{"compound": "cubic Laves phase HfW₂", "method": "HISS", "volume [Å³ per atom]": 18, "measured": "volume = 18.28 Å³/atom (diffraction)"}
{"compound": "Mg₂ZnHgTe₄", "space_group": "Pmm2", "method": "PET-MAD-S 1.6 (machine-learned potential)", "volume [Å³ per atom]": 33}
{"compound": "NiPtAg₄Cu₁₀", "space_group": "Pm", "system": "+3% [001] uniaxial strain", "method": "DFT-r2SCAN", "volume [Å³ per atom]": 13}
{"compound": "Lu₅Se₄S", "space_group": "I4/mmm", "method": "DFT-PBEsol", "volume [Å³ per atom]": 21}